DFT results

Compound; Space group; Case; Theory; Remark; Result; experiment
intermetallic CoCu; #187; (11-20) facet, thickness t = 7.4 Å; PBEsol; -; "mean distance to the nearest neighbour 2.353 Å; distance between the film's outermost nuclei 6.119 Å; shortest distance between two atoms 2.281 Å"; -
KNa4Ba; P-6m2; Hf substituting for Na (site 1 of 3), 12.5% Hf; PBEsol; -; "lattice constant c 11.77 Å; mean distance from the doped site to its 6 nearest neighbours 3.518 Å; change in volume per atom -9.210 %"; -
ordered CdS0.5Se0.5; #156; (11-20) facet, thickness t = 6.3 Å; HSE06@PBE; -; electron affinity 3.79 eV; -
Al6P2AsSb3; #25; neutral Al vacancy defect (site 1 of 6), 24-atom cell, μ_i = μ_i(pure element); MACE-MPA-0 (machine-learned potential); -; formation energy 4.08 eV; -
MgGeCS; #25; neutral Ge vacancy defect, 32-atom supercell; r2SCAN; -; net spin moment of the cell 4 μB; -
indium copper oxide InCu3O2; #166; Mg dopant on a Cu site, on 1 of 12 sublattice sites; PBE; -; substitution energy -1.32 eV; -
calcium cadmium fluoride CaCdF4; #59; -; GLLB-SC; doubtful; hole mass (harmonic mean over directions) 3.500 m_e; -
spinel MnFe2O4; #227; -; PBE; "not the ground state; doubtful"; volume 10.7 Å³ per atom; volume = 10.96 Å³/atom (diffraction)